Simulation summary

formula, space group, case, functional, calculated bandgap energy [eV], lab value
La2Pd2AsP, P-6m2, -, r²SCAN, 0.0, -
lutetium bromide, R-3, -, HSE06+D3, 5.1, -
LiSrSn2, Cmcm, -, r²SCAN, 0.0, -
LiCa2SiN3, C2/m, -, DD-r²SCANH, 4.4, -
BaBiAuO2, Cmcm, start: r²SCAN, GW (G₀W₀@r²SCAN), 3.0, -
LuY2Al, P4/mmm, -, GGA-PBEsol, 0.0, -
Tl2GeI4, P21212, -, HSE, 2.6, -
Nb2CSb2, P-3m1, -, r²SCAN+rVV10, 0.0, -
plutonium hexaboride, Pm-3m, -, r²SCAN, 0.0, -
Ba2ZnTeO6, R-3m, -, HSE, 3.8, "band gap 3.52 eV (12-layer polytype, powder, UV-visible absorption)"
sodium nitrate, P-62c, -, HSE, 4.5, -
lanthanum sulfide iodide, Pmmn, -, HSE, 3.8, -